Task: estimate the PET-MAD-S 1.6+D3(BJ) (machine-learned potential) result for thortveitite (Sc2Si2O7) [C2/m] (under 6 GPa pressure).
Answer: atomic volume 11.0 A^3/atom
Experiment gives Sc2Si2O7 (C2/m) at ambient pressure a volume of 11.47 Å³/atom (diffraction).

Q: What does HSE06+D3 give for C3 S2 [Cmce] (under 1 GPa pressure)?
A: The calculated energy band gap is 2.49 eV.

Q: What does GLLB-SC give for Cd1 H2 O2 [Cm]?
A: The calculated energy band gap is 3.91 eV.
When Cd1 H2 O2 (P-3m1) is measured, the band gap is 4.45 eV (nanostructure, 40 nm, optical absorption).

Task: estimate the HSE06+BSE result for Ga4 O7 Sr1 [C2/c] (+0.75% uniaxial strain parallel to [010]).
Answer: real part of the complex refractive index at 589 nm with excitonic effects 1.835

Q: What does HSE06 give for Ag1 Ca2 I1 O6 [R3] (+3% uniaxial strain parallel to [1-100])?
A: The calculated energy band gap is 2.75 eV.

Q: What does r2SCAN give for Al2 In3 Sb1 Se6 [C2/m]?
A: The density ρ is 5.474 g/cc, the nearest-neighbor distance averaged over all atoms is 2.760 angstrom, the lattice parameter a is 6.773 angstrom, the unit-cell parameter b is 11.63 angstrom, the lattice constant c is 7.968 angstrom and the β (conventional cell) is 106.1 deg.

Q: What does r2SCAN give for Hf2SnPbO8 [C2]?
A: The atomic volume is 11.7 A^3/atom.

Task: estimate the PBEsol result for Br2 F4 Ge1 Rb2 [I4/mmm] (+2.25% biaxial strain parallel to (100)).
Answer: static εr 5.2

Q: What does r2SCAN give for C3 Si2 Ti1 [P3m1] (remark: without LO-TO splitting)?
A: The highest optical phonon frequency at Γ is 892 cm^-1.

Q: What does DD-r2SCANH give for Br1 Cl1 Li2 [P-4m2]?
A: The calculated Eg^dir is 8.428 eV.

Q: What does HSE06 give for Ta2 V3 [Fmmm]?
A: The lowest optical phonon frequency at Γ (imaginary shown as negative) is 48.01 cm^-1.

Q: What does r2SCAN give for zinc-blende AlP (+2.4% uniaxial strain parallel to [111])?
A: The lowest optical phonon frequency at Γ (imaginary shown as negative) is 424.8 cm^-1, the mean clamped-ion dielectric constant is 7.356, the direction-averaged n(0) is 2.712 and the birefringence Δn (ne − no) is 0.033.
When unstrained AlP (F-43m) is measured, the electronic permittivity is 7.54 and the refractive index is 3.03 (near the band-gap wavelength).